Calculated properties

## Pb3SeTe2 in Cmmm, at 8 GPa
HSE06 hybrid DFT results
theoretical energy band gap: 0.00 eV

## NbPtS2Se2 in Pm, at 2 GPa
r²SCAN+D3(BJ) results
unit-cell parameter a: 5.703 Å
lattice constant b: 3.494 Å
unit-cell parameter c: 5.894 Å
crystal density: 7.213 g/cc
⟨d_NN⟩: 2.451 Å
min. Pt–1NN distance: 2.400 Å

## AsBaCu in I41md, no. 109
PET-OMat-S (machine-learned potential) results
E_form: -0.71 eV/atom

## Al2As5Ga5Sb2 in R3m, no. 160
r2SCAN meta-GGA results
volume per atom: 24.6 Å^3/atom

## CoNiTi2 in I4/mmm, no. 139
HSE06 hybrid DFT results
electronic density of states near the Fermi level (within about 0.2 eV): 0.873 states/eV per atom

## FeI3 in C2/m, no. 12
HSE06 hybrid DFT results
net spin moment: 1.25 μB per atom

## FeNi2Se4 in C2/m, no. 12, spins parallel
OFR2 results
net spin moment: 0.10 μB per atom

## CS2 in Pa-3
DFT-LDA results
volume per atom: 13.7 Å^3/atom

## ClCs2F5MnNa in I4mm, no. 107
HSE06 hybrid DFT results
E_form: -2.67 eV/atom

## InMnNb in P63/mmc, no. 194
DFT (PBEsol) results
incompressibility: 127 GPa

## CuAu-type IrNb, -2.4% biaxial strain in the (100) plane
DFT (PBEsol) results
volume per atom: 15.1 Å^3/atom
experiment: unstrained IrNb (P4/mmm): volume = 15.67 Å³/atom (diffraction)

## Ag3Au2 in Immm, no. 71
PET-OMAD-S (machine-learned potential) results
remark: without LO-TO splitting
ω_max(Γ): 155 cm-1